Simulation summary

Mg2CdZnSe4 [I-42m]; WC; electron band mass: 0.13 m0
YScInN3 [Pmmn]; PBEsol; V/N: 12.7 Å³/atom
Y2Cu2Ga [Cmmm], (110) surface, 11.6 Å film; r²SCAN; electron work function: 3.02 eV
B2 KF; PET-MAD-S 1.6 (machine-learned potential); V/N: 16.1 Å³/atom [observed: KF (Fm-3m): volume 19.11 Å³/atom (diffraction)]